GaInAsSb [No. 156], (11$\bar{2}$0) surface plane, 4.3 Å thick film by PBEsol -> VBM depth below vacuum 5.22 eV
arsenic triselenide (As$_2$Se$_3$), 2D form by PBE -> VBM depth below vacuum 5.05 eV
HfBaO$_2$ [No. 160], (11$\bar{2}$0) surface plane, 7.3 Å thick film by LDA -> electronic density of states near the Fermi level (within about 0.2 eV) 0.639 states/eV per atom
InZr$_2$C MAX phase, neutral boron interstitial (B$_{\mathrm{i}}$), 32-atom supercell by LDA -> electronic density of states near the Fermi level (within about 0.4 eV) 0.348 states/eV per atom
Cd$_2$STe [No. 156], (11$\bar{2}$0) surface plane, 4.3 Å thick film by SevenNet-l3i5 (machine-learned potential) -> E$_{surf}$ 0.14 J m⁻²
GeSb2SeTe3, neutral Se-on-Sb antisite (site 1 of 2) in a sheet, 28-atom cell by HSE03 (remark: doubtful) -> total spin moment per cell 0.500 μ_B, largest on-site spin moment 0.067 μ_B
beta-CuPd, (1 1 0) surface plane, 18.8 Å thick film by PBE -> WF 5.04 eV
MnO [R-3m], under +4.5% of biaxial strain in the (0001) plane by PBE -> largest on-site spin moment 4.080 μ_B; vs measured: unstrained MnO (NaCl type, rhombohedrally distorted, R-3m): ordered moment = 4.7 μB (for Mn)
HfZrO4 [P-4m2], neutral Hf-on-Zr antisite, 24-atom cell by LDA -> computed width of the largest electronic gap close to E$_F$ 4.257 eV, computed HOMO-LUMO energy gap ΔE$_{HL}$ 4.257 eV
wurtzite aluminum arsenide [No. 186], (11$\bar{2}$0) surface plane, 12.0 Å thick film by PW91 -> VBM depth below vacuum 5.45 eV; vs measured: AlAs (F-43m): ionisation energy = 6 eV
spinel CdGa2O4 [Fd-3m], neutral Cd-on-Ga antisite, 28-atom cell by HSE06 (remark: doubtful: the moment doesn't fit the electron count, so bands are partly filled on this k-mesh) -> computed width of the largest electronic gap close to E$_F$ 2.192 eV, computed HOMO-LUMO energy gap ΔE$_{HL}$ 0.000 eV, total spin moment per cell 0.500 μ_B, largest on-site spin moment 0.119 μ_B; vs measured: undoped CdGa2O4 (Fd-3m): band gap = 3.5 eV (powder, diffuse reflectance)
ZrGeTe [No. 129], (1 0 0) surface plane, 9.6 Å thick film by r2SCAN -> E$_{surf}$ 1.26 J m⁻²
Ga$_2$AlN$_3$ [No. 44], (1 0 0) surface plane, 7.9 Å thick film by r2SCAN -> CBM depth below vacuum 3.60 eV
AlGaInP$_3$ [No. 44] by PBEsol -> harmonic average of the effective mass of holes over crystal directions 0.218 mₑ
V$_2$NbTaO$_{10}$ [No. 6], oxygen-site nitrogen (N$_{\mathrm{O}}$) (site 10 of 10), with 10% nitrogen by r2SCAN -> a 3.943 angstrom, b-axis length 3.715 angstrom, c 12.49 angstrom, d$_{avg}$ (doped site to nearest atom) 1.690 angstrom, lattice volume change on a per-atom basis 0.391 %
YCBr [No. 12], neutral carbon self-interstitial (C$_{\mathrm{i}}$), 24-atom supercell by PBE+D3(BJ) -> largest displacement magnitude among host-lattice atoms 0.724 angstrom
B$_2$AsSb [No. 115], arsenic-site selenium (Se$_{\mathrm{As}}$), site fraction 1/8 by revTPSS (remark: doubtful: the k-points may have missed a band edge, or a crossing of bands) -> computed width of the largest electronic gap close to E$_F$ 0.681 eV, computed HOMO-LUMO energy gap ΔE$_{HL}$ 0.000 eV
ZrHf$_2$SeS$_5$, 2D form by r2SCAN -> VBM depth below vacuum 6.49 eV
Pd2Ge [P31m], Si substituting for Ge (site 1 of 2), 1 in 9 by PBEsol -> a 6.653 angstrom, c 3.439 angstrom, mean distance between the dopant and its 9 nearest neighbours 2.539 angstrom, lattice volume change on a per-atom basis -0.381 %
In₂GaAlO₆ [P6̄m2, hexagonal], neutral Gaᵢ defect, supercell of 30 atoms by PBEsol -> computed width of the largest electronic gap close to E$_F$ 0.994 eV, computed HOMO-LUMO energy gap ΔE$_{HL}$ 0.000 eV
InAl2As2Sb [Imm2], (100) surface, 6.3 Å film by PBEsol -> VBM depth below vacuum 4.99 eV
TiO2 [P3221] by MACE-MPA-0 (machine-learned potential) -> average volume per atom 19.7 Å^3/atom; vs measured: TiO2 (P42/mnm): volume = 10.41 Å³/atom (diffraction)
ZrHf$_4$C$_5$ [No. 12], neutral hafnium vacancy (V$_{\mathrm{Hf}}$) (site 2 of 2), 30-atom supercell by r2SCAN -> electronic density of states near the Fermi level (within about 0.4 eV) 0.279 states/eV per atom
NiCo$_2$Fe [No. 123], iron-site aluminum (Al$_{\mathrm{Fe}}$), with 25% aluminum by PBEsol -> electronic density of states near the Fermi level (within about 0.4 eV) 1.054 states/eV per atom, spin polarization around the Fermi energy -43.61 %, total spin moment per cell 20.92 μ_B, largest on-site spin moment 2.494 μ_B
LiNbO3-type lithium tantalate by HSE06 -> computed E$_g$ 5.37 eV; vs measured: band gap = 4.5 eV (UV absorption edge)
TiHfN [No. 31] by PET-OMat-S (machine-learned potential) -> bulk modulus K 188 GPa
NiZnInBi [P3m1] by MACE-MPA-0 (machine-learned potential) -> formation energy -0.06 eV per atom
2H-aluminum nitride, (10$\bar{1}$0) surface plane, 13.5 Å thick film by HSE06@PBE -> computed E$_g$ (direct) 4.047 eV; vs measured: bulk AlN (hexagonal, P63mc): band gap = 6.0 eV
L21 InCu$_2$Lu, (1 1 0) surface plane, 4.6 Å thick film by PBE -> WF 3.71 eV
R8 germanium, (11$\bar{2}$0) surface plane, 12.5-Å-thick slab passivated with hydrogen by PBE -> nucleus-to-nucleus film thickness excluding hydrogen atoms 11.99 angstrom, smallest separation between two non-hydrogen atoms 2.436 angstrom
BiSbSeTe$_2$, 2D form by PW91 -> CBM depth below vacuum 4.58 eV
BiSb$_5$Se$_9$, 2D form by HSE06+D3(BJ) -> computed E$_g$ 1.02 eV